Within r²SCAN, orthorhombic Co₃B (space group No. 63) is found to have an incompressibility of 244 GPa. monoclinic Pt₂Rh₃Fe₄ (space group No. 12) was studied in r²SCAN, where its incompressibility equals 216 GPa. Within r²SCAN, monoclinic Y₆C₂OS₃ (space group No. 12) is found to have an incompressibility of 114 GPa. Within r2SCAN+rVV10, BaTiS3 (space group P21/m) is found to have an incompressibility of 40 GPa. Experimentally, BaTiS3 (P63/mmc) has a bulk modulus of 55.4 GPa (powder, synchrotron XRD in a diamond anvil cell). rhombohedral Zn₂Ir₇Sr₃ (space group No. 166) was studied in r²SCAN, where its incompressibility equals 161 GPa. Within r²SCAN, CaSn5 (space group P6/mmm) is found to have an incompressibility of 48 GPa. Within r2SCAN+U, monoclinic FeB₄O₇ (space group No. 11) is found to have an incompressibility of 229 GPa. Within r²SCAN, LaZn3In (space group Cmme) is found to have an incompressibility of 73 GPa. EuIrIn4 (space group Cmcm) was studied in r²SCAN, where its incompressibility equals 69 GPa. Within r²SCAN, Pb2Pd(SeO3)2Cl2 (space group P21/c) is found to have an incompressibility of 36 GPa. Within r2SCAN+rVV10, triclinic C₉H₁₁NOS (space group No. 2) is found to have an incompressibility of 11 GPa. Within r²SCAN, tetragonal Fe₄NdB₄ (space group No. 86) is found to have an incompressibility of 158 GPa. Within r2SCAN+U, 3R-CrCuO₂ is found to have an incompressibility of 174 GPa. Measurements on it find a bulk modulus of 156.7 GPa (powder, high-pressure X-ray diffraction). Within r²SCAN, orthorhombic CuYCaS₃ (space group No. 62) is found to have an incompressibility of 63 GPa. triclinic C₂₈H₂₂Ag₂Cl₂O₈ (space group No. 2) was studied in r2SCAN+rVV10, where its incompressibility equals 16 GPa. orthorhombic Pt₂Co₂Zr₇ (space group No. 44) was studied in r²SCAN, where its incompressibility equals 129 GPa. Y2Au3Al4Si2 (space group Cmmm) was studied in r²SCAN, where its incompressibility equals 113 GPa. Within r²SCAN, CaPt2Zn5 (space group Immm) is found to have an incompressibility of 75 GPa. Bi6ZnO4(AsO4)4 (space group P1) was studied in r²SCAN, where its incompressibility equals 58 GPa. Within r²SCAN, tetragonal Pt₆CrZr (space group No. 123) is found to have an incompressibility of 235 GPa. trigonal Zr₂HfBa₃O₉ (space group No. 164) was studied in r²SCAN, where its incompressibility equals 166 GPa. Within r²SCAN, verneite (Al₂Ca₃Na₂F₁₄) is found to have an incompressibility of 62 GPa. Within r²SCAN, monoclinic PdCuTeO₆ (space group No. 15) is found to have an incompressibility of 126 GPa. Within r²SCAN, orthorhombic Au₅Ca₆Ge (space group No. 65) is found to have an incompressibility of 55 GPa.